Computed values

crystal & space group & system & theory & remark & E$_{vac}$ − E$_{CBM}$ [eV] & measured \\
\hline
(1 0 0)-oriented Cu1 Ni1 O2 surface & C2/m, No. 12 & film 12.1 angstroms in thickness & DFT (r2SCAN) & doubtful & 4.45 & - \\
O11 Ta2 W2 & R$\bar{3}$m, No. 166 & nanosheet, thickness 1 layer & HISS & - & 5.57 & - \\
(11$\bar{2}$0)-oriented Ca2 Mg1 O3 surface & P$\bar{3}$m1, No. 164 & film 8.1 angstroms in thickness & DFT-PBEsol & - & 1.59 & - \\
I2 S2 Zr1 & C2/m, No. 12 & nanosheet, 4-layer slab & HSE06+D3 & - & 4.34 & - \\
Cu2ZrF8 & I422 & (101) surface, 14.1 Å film & DFT (r2SCAN) & - & 6.93 & - \\
(0 1 0)-oriented Ba2 P1 Sb1 Sn1 surface & P2$_{1}$/m, No. 11 & film 9.2 angstroms in thickness & HSEsol & - & 2.52 & - \\
Br2 F1 Y1 & P6$_{3}$/mmc, No. 194 & nanosheet, 3-layer slab & rev-vdW-DF2 & - & 3.78 & - \\
B2 O6 U1 & - & nanosheet & DFT (r2SCAN) & - & 5.36 & - \\
(11$\bar{2}$0)-oriented NiAs-type MgTe surface & - & film 10.5 angstroms in thickness & revTPSS & - & 4.09 & - \\
(1 0 0)-oriented Cl4 Cs2 F2 Mn1 surface & I4/mmm, No. 139 & film 3.4 angstroms in thickness & DFT (r2SCAN) & - & 5.00 & - \\
MgHfAs2 & R3m & (11-20) surface, 3.8 Å film & r2SCAN+SOC & - & 4.37 & - \\
(1 0 0)-oriented As1 In2 P1 surface & Pmn2$_{1}$, No. 31 & film 8.5 angstroms in thickness & HISS & - & 3.74 & - \\
AsSeCl & P21/m & sheet, 1 layer & r2SCAN+D3(BJ) & - & 4.90 & - \\
Mg2CdHgSe4 & Cm & (010) surface, 10.7 Å film & DFT (LDA) & - & 4.59 & - \\
Eu1 F1 Sb1 Zn1 & - & slab model of the (100) surface, ≈8 Å thick, Sb → Bi substitution at the outermost Sb sites & DFT (r2SCAN) & - & 2.83 & - \\
BaS2 & C2/c & (010) surface, 9.4 Å film & rev-vdW-DF2 & - & 2.88 & - \\
(11$\bar{2}$0)-oriented P2 Sr1 Zn2 surface & P$\bar{3}$m1, No. 164 & film 4.0 angstroms in thickness & hybrid DFT (HSE06) & - & 2.32 & - \\
(11$\bar{2}$0)-oriented Ca1 F6 Ga1 Li1 surface & P312, No. 149 & film 7.6 angstroms in thickness & hybrid DFT (HSE06) & - & 2.49 & - \\
At3 Sb1 & R$\bar{3}$, No. 148 & nanosheet, 2-layer slab & r2SCAN+D3(BJ) & - & 3.95 & - \\
(0 1 0)-oriented Hf1 O4 V1 surface & P2/c, No. 13 & film 5.1 angstroms in thickness & r2SCAN+D3(BJ)-ATM & - & 4.92 & - \\
Pd2 S3 Se1 & Pc, No. 7 & nanosheet, 2-layer slab & rVV10 & - & 4.95 & - \\
Rh1 S3 Sb1 & - & nanosheet & optPBE-vdW & - & 4.94 & - \\
(10$\bar{1}$0)-oriented B8 BaO surface & - & film 9.7 angstroms in thickness & hybrid DFT (HSE06) & - & 0.65 & BaO (Fm-3m): electron affinity = 0.57 eV (powder, quoted from Tsou and Hensley) \\
Hf3Zr2S4Se6 & Cm & sheet, 2 layers & rVV10 & - & 5.27 & - \\